DFT results

Within optB86b-vdW, the Pd-Ga compound Pd2Ga (C2/m, monoclinic) (remark: doubtful: it includes the strain energy of another functional's geometry) is found to have an energy of formation of -0.58 eV per atom. Measurements on Pd2Ga (Pnma) find a formation enthalpy of -193.2 kJ/mol, or -0.6675 eV/atom (powder, direct synthesis calorimetry).
Al2CuCoRu2Ti2 (P-4m2, tetragonal) (P-4m2 configuration, 33% heteroatomic pairs) was studied in MACE-MPA-0 (machine-learned potential), where its energy relative to the P-4m2 order with 100% unlike pairs equals -20.62 meV/atom.
Within BEEF-vdW, tantalum sulfide (TaS2) (R-3m, rhombohedral) (uniaxial strain ε = -3% along [11-20]) is found to have a calculated band gap of 0.00 eV.
Within BEEF-vdW, GeSnC (P2/c, monoclinic) (remark: doubtful: the cells may differ in a second way, such as a distortion that only some of them made, so their differences needn't come from the stated change) is found to have a density of states within about 0.4 eV of the Fermi level of 0.086 states/eV per atom.
Within HSE, Hf2TaPtSi4 (Pmm2) (remark: doubtful: it includes the strain energy of another functional's geometry) is found to have an energy of formation of -0.44 eV per atom.
Within GGA-PBEsol, RbNaTa2O6 (Amm2) (on the lattice of KNaTa2O6) is found to have a mean electron mass of 0.39 electron masses.
chromium indium carbide (Cr2InC) (P63/mmc, hexagonal) (at the lattice parameters of V2InC) was studied in r²SCAN, where its net moment equals 1.12 μB per atom.
rubidium lithium rhodium fluoride (Rb2LiRhF6) (Fm-3m, cubic) was studied in GGA-PBEsol (remark: doubtful), where its hole mass (harmonic mean over directions) equals 5.659 m_e.
yttrium cobalt aluminum boride (Y2Co6Al3B) (P-6m2, hexagonal) was studied in MACE-MPA-0 (machine-learned potential) (remark: without LO-TO splitting), where its top optical phonon equals 491 cm⁻¹.
Within r2SCAN+D3(BJ), Rb2SiH6 (Fm-3m, cubic) (at the lattice parameters of Cs2SiH6) is found to have a calculated band gap of 2.37 eV.
UGa2 (P6/mmm) was studied in BEEF-vdW (remark: doubtful: the cell's symmetry or starting geometry may have kept it from a lower structure), where its density of states within about 0.2 eV of the Fermi level equals 1.154 states/eV per atom, its mean Fermi velocity equals 2.745 10⁵ m/s, its spin polarisation near the Fermi level equals 43.36 % and its largest spin moment on one atom equals 2.545 μB. Experiment gives it an ordered moment of 3 μB (for U, neutron diffraction).
Within PET-OMat-S (machine-learned potential), Cd4SSe3 (P3m1) is found to have a shear modulus (Hill average) of 15.60 GPa, a Young's modulus (Hill average) of 42.11 GPa, an elastic constant C11 of 68.27 GPa, an elastic constant C12 of 38.77 GPa, an elastic constant C13 of 32.38 GPa and an elastic constant C33 of 76.95 GPa.
Within r²SCAN, magnesium niobium oxide (Mg3Nb6O11) (P-3m1, trigonal) (-0.75% (0001) biaxial strain) is found to have a volume of 11.7 Å³ per atom. Experimentally, unstrained Mg3Nb6O11 (P-3m1) has a volume of 11.80 Å³/atom (diffraction).
zirconium cadmium carbide (Zr2CdC) (P63/mmc, hexagonal) was studied in HSE, where its energy of formation equals -0.66 eV per atom.
Within HSE, the Mo-Ru-Ag-Al compound Mo3Ru3AgAl (Pmm2, orthorhombic) is found to have a volume of 14.7 Å³ per atom.
Ag2CuAl4 (R-3m) was studied in MACE-MPA-0 (machine-learned potential), where its energy of formation equals -0.01 eV per atom.